Computed values

Formula & Symmetry & Case & Theory & Remark & Result & experimental value \\
\hline
anti-ThCr2Si2-type Gd2BiO2 & - & Ce_Gd, 25% Ce & HSE & doubtful & spin polarization near the Fermi level 2.79 % & - \\
RhCo2 intermetallic & Fd-3m & - & GGA-PBEsol & doubtful: the average over energy may be far from the value at the Fermi level itself, and can even change the other way & spin polarization near the Fermi level -66.37 % & - \\
Fe4Pt2Pd3 intermetallic & C2/m & (1 0 0) surface, 16.0 Å film & r²SCAN & doubtful & spin polarization near the Fermi level -72.60 % & - \\
NpCo2 intermetallic & Fd-3m & - & GGA-PBEsol & - & spin polarization near the Fermi level 48.93 %; maximum site-projected spin moment 2.365 μB & ordered moment 0.5 μB (powder, for Np, 5 K, polarized neutron diffraction at 60 kOe) \\
cobalt iron silicide (Co2FeSi) & Fm-3m & Pt_Co, 1 in 16 & r²SCAN & - & spin polarization near the Fermi level -44.60 %; net spin magnetisation per cell 48.16 μB; maximum site-projected spin moment 3.164 μB & - \\
MnAu2Zn intermetallic & Fm-3m & (1 1 0) surface, 4.4 Å film & HSE & doubtful & spin polarization near the Fermi level -11.17 % & - \\
ZrNb4Mn5 intermetallic & P4/mmm & (1 1 0) surface, 4.3 Å film & DFT-LDA & - & spin polarization near the Fermi level -32.04 %; maximum site-projected spin moment 1.547 μB & - \\
tantalum chromium aluminum carbide (TaCrAlC) & P6_3mc & (10-10) surface, 5.1 Å film & HSE & doubtful & spin polarization near the Fermi level -12.68 % & - \\